Simulation summary

CuMnSe$_2$ (Pna2$_1$, orthorhombic) by DFT (r2SCAN) → net magnetic moment 1.00 μB per atom
RbMoBr$_4$ (P4/mmm, tetragonal) by r2SCAN+U+rVV10 → net magnetic moment 0.00 μB per atom
MgSnN2 (I-42d) by DFT (r2SCAN) → net magnetic moment 0.00 μB per atom
Cs$_2$SiSb$_2$ (Ibam, orthorhombic) by r2SCAN+rVV10 → net magnetic moment 0.00 μB per atom
KBe(BH$_4$)H$_2$ (P2$_1$, monoclinic) by DFT-PBE → net magnetic moment 0.00 μB per atom
KBiTe$_2$ (R$\bar{3}$m, rhombohedral) by r2SCAN+rVV10 → net magnetic moment 0.00 μB per atom
ThTe2 (I41/amd) by r2SCAN+rVV10 → net magnetic moment 0.00 μB per atom
GdRu2B2 (Fddd) by DFT (r2SCAN) → net magnetic moment 1.40 μB per atom
Cs2NaGaF6 (P-3m1) by DFT (r2SCAN) → net magnetic moment 0.00 μB per atom
Rb$_2$Ba(O$_2$)$_2$ (I$\bar{4}$2d, tetragonal) by DFT (r2SCAN) → net magnetic moment 0.00 μB per atom
SrMgSn (Pnma) by hybrid DFT (HSE06) → net magnetic moment 0.00 μB per atom
Be$_4$UN$_4$ (P$\bar{3}$m1, trigonal) by DFT (r2SCAN) (remark: the magnetic order is undecided) → net magnetic moment 0.08 μB per atom
SrFeO$_3$ (C2/m, monoclinic) by DFT (r2SCAN) → net magnetic moment 0.00 μB per atom [lab value: SrFeO3 (Pm-3m): saturation moment per atom 0.7 μB (in a saturating field, 4 K, pulsed-field magnetization along [111])]
LiCd$_{13}$Ti$_6$Cl$_{38}$ (P1, triclinic) by r2SCAN+U+rVV10 (remark: the magnetic order is undecided) → net magnetic moment 0.02 μB per atom
Th2NiP2 (P63/mmc) by DFT (r2SCAN) → net magnetic moment 0.00 μB per atom
Li$_2$Cr$_5$O$_7$ (P$\bar{1}$, triclinic) by r2SCAN+U → net magnetic moment 0.00 μB per atom
Mn$_2$Ir$_4$AlGe (P4/mmm, tetragonal) by DFT (r2SCAN) → net magnetic moment 1.14 μB per atom
MgC$_2$ (P4$_2$/mnm, tetragonal) by hybrid DFT (HSE06) → net magnetic moment 0.00 μB per atom
NaCuO$_2$ (P4/mmm, tetragonal) by DFT-PBE → net magnetic moment 0.18 μB per atom
ZrMoI$_7$ (C2/m, monoclinic) by r2SCAN+rVV10 → net magnetic moment 0.00 μB per atom
Rb3CuZrS4 (P2/c) by DFT (r2SCAN) → net magnetic moment 0.00 μB per atom
Sr$_2$ZnWO$_6$ (P2$_1$/c, monoclinic) by DFT-PBE → net magnetic moment 0.00 μB per atom
CaPtSn (Pnma, orthorhombic) by DFT (r2SCAN) → net magnetic moment 0.00 μB per atom
CrRhP (P$\bar{6}$2m, hexagonal) by DFT-PBE → net magnetic moment 0.00 μB per atom